Calculated properties

Calculations on VHfCa2N4 (P2/m, No. 10) (in the unit cell of Ca2HfTaN4) with DFT (r2SCAN) yield a magnetic moment of 0.12 μB/atom.
With DFT (r2SCAN), we obtain for RbICl2 (P6_3/mmc, No. 194) a static dielectric constant of 5.2.
With AM05, we obtain for Al2CuSc (P4/mmm, No. 123) a lowest optical phonon at the zone centre (negative if imaginary) of 129.1 cm⁻¹.
With MS2, we obtain for SnAgAuPd (I-4m2, No. 119) a density of states within about 0.2 eV of the Fermi level of 0.361 states/eV per atom and a mean Fermi velocity of 9.605 10⁵ m/s.
With PET-MAD-S 1.6 (machine-learned potential), we obtain for RbKAlF5 (Pmmm) a volume of 16.9 Å³/atom.
With r2SCAN+rVV10, we obtain for Co2WTa3 (Fmm2, No. 42) (-1.5% (001) biaxial strain) a volume of 14.6 Å³/atom.
Calculations on PtZn2In (I-4m2) with DFT (LDA) yield a formation energy of -0.27 eV/atom.
With PET-OMat-S (machine-learned potential), we obtain for AlGa2B2P5 (R3m, No. 160) (in the unit cell of Ga2AlB2As5) (remark: without LO-TO splitting) a highest zone-center phonon of 677 cm-1.
Calculations on Bi2SO6 (Ccce, No. 68) with rMS-RPBEl yield a volume of 13.8 Å³/atom.
With SevenNet-l3i5 (machine-learned potential), we obtain for TaKO3 (Cmmm, No. 65) a formation energy of -2.64 eV/atom. Experiment gives TaKO3 (perovskite, Pm-3m) a formation enthalpy of -1408 kJ/mol (powder, calorimetry).
With mBEEF, we obtain for W3NbTa2C4 (Pm, No. 6) (remark: doubtful: it includes the strain energy of another functional's geometry) an energy of mixing from TaNb2C2 and TaW2C2 in the R-3m structure of -0.149 meV/atom.
Calculations on CaTiF6 (Fm-3m) with r2SCAN-L yield a calculated band gap of 4.84 eV.